Calculated properties

- MoTiSeTe$_{3}$ in P3m1, No. 156: rev-vdW-DF2 lattice constant a 3.573 angstrom
- TaSiC$_{2}$ in P6$_{3}$mc, No. 186, gallium atom occupying a silicon lattice site, 1 out of 8: DFT (PBE) lattice constant a 3.240 angstrom, lattice parameter c 11.07 angstrom, ⟨d⟩ from the doped site to its 4 NNs 2.067 angstrom, per-atom volume change ΔV/V$_{0}$ 1.160 %
- FeTi2P2Cl2 in Cm: DFT (PBEsol) (remark: doubtful) lattice constant a 12.73 angstrom, b lattice parameter 3.269 angstrom, lattice parameter c 5.771 angstrom, density 3.968 g/cc, mean nearest-neighbour distance 2.273 angstrom, conventional-cell β 97.76 °
- niobium molybdenum rhenium sulfide (NbMoReS$_{6}$), freestanding sheet: DFT (r2SCAN) lattice constant a 3.203 angstrom, b lattice parameter 16.64 angstrom, z$_{max}$ − z$_{min}$ of the atomic positions 3.170 angstrom
- zirconium platinum silicide (ZrPtSi) in Pnma, No. 62, zinc atom occupying a platinum lattice site, 1 out of 8: DFT (PBE) lattice constant a 6.631 angstrom, b lattice parameter 3.939 angstrom, lattice parameter c 7.607 angstrom, ⟨d⟩ from the doped site to its 4 NNs 2.535 angstrom, per-atom volume change ΔV/V$_{0}$ 0.083 %
- lithium scandium oxide (LiScO$_{2}$) in I4$_{1}$/amd, No. 141: DFT (PBEsol) lattice constant a 4.176 angstrom, lattice parameter c 9.214 angstrom [expt.: a = 4.179, c = 9.361 Å (powder, synchrotron X-ray diffraction)]
- sodium tungsten nitride (Na$_{3}$WN$_{3}$) in Cc, No. 9, calcium atom occupying a sodium lattice site (site 4 of 6), 1 out of 12: DFT (PBE) lattice constant a 14.30 angstrom, b lattice parameter 10.90 angstrom, lattice parameter c 6.460 angstrom, ⟨d⟩ from the doped site to its 4 NNs 2.419 angstrom, per-atom volume change ΔV/V$_{0}$ 2.059 %
- GeBi$_{2}$Te$_{4}$ in R$\bar{3}$m, No. 166: rVV10 lattice constant a 4.431 angstrom, lattice parameter c 41.91 angstrom, density 6.996 g/cc, mean nearest-neighbour distance 3.091 angstrom, average interlayer distance d 13.97 angstrom [expt.: a = 4.318, c = 41.217 Å (300 K, powder XRD), density = 7.54 g/cm³ (hexagonal, experimental density)]
- Hf3ZrO8 in P1, P substituting for O (site 8 of 8), 1 in 16: DFT (PBE) lattice constant a 5.182 angstrom, b lattice parameter 5.171 angstrom, lattice parameter c 5.354 angstrom, ⟨d⟩ from the doped site to its 3 NNs 2.472 angstrom, per-atom volume change ΔV/V$_{0}$ 4.064 %
- NbWAl10 in P312, Zr substituting for Nb, 1 in 4: DFT (PBE) lattice constant a 4.968 angstrom, lattice parameter c 9.013 angstrom, ⟨d⟩ from the doped site to its 12 NNs 2.891 angstrom, per-atom volume change ΔV/V$_{0}$ 1.029 %
- Hf3ZrSe5Te3 in Pm, Cl substituting for Se (site 2 of 5), 1 in 10: PBE+D3(BJ) lattice constant a 6.504 angstrom, b lattice parameter 3.771 angstrom, lattice parameter c 12.69 angstrom, ⟨d⟩ from the doped site to its 3 NNs 2.688 angstrom, per-atom volume change ΔV/V$_{0}$ -0.468 %
- Sn2Ge3Si7 in P3m1: DFT (r2SCAN) lattice constant a 3.995 angstrom, lattice parameter c 19.92 angstrom
- CaPbMo2O8 in I-4: DFT (r2SCAN) lattice constant a 5.347 angstrom, lattice parameter c 11.74 angstrom
- 2H-MoS$_{2}$ in P6$_{3}$/mmc, No. 194: PBE+D3(BJ) lattice constant a 3.149 angstrom, lattice parameter c 12.08 angstrom [expt.: a = 3.16, c = 12.294 Å (β (hP6))]
- cubic perovskite SnCsCl$_{3}$: DFT (PBEsol) lattice constant a 5.512 angstrom, density 3.549 g/cc, mean nearest-neighbour distance 2.984 angstrom, mean interatomic distance between tin and its 6 nearest neighbouring atoms 2.756 angstrom [expt.: a = 5.589 Å (powder XRD); SnCsCl3 (monoclinic, P21/c): density = 3.45 g/cm³ (single crystal, directly measured density)]
- AlGa$_{2}$B$_{2}$N$_{5}$ in Imm2, No. 44, carbon atom occupying a nitrogen lattice site (next to 2 B), 1 out of 25: DFT (PBE) lattice constant a 2.902 angstrom, b lattice parameter 14.60 angstrom, lattice parameter c 4.268 angstrom, ⟨d⟩ from the doped site to its 2 NNs 1.618 angstrom, per-atom volume change ΔV/V$_{0}$ 0.629 %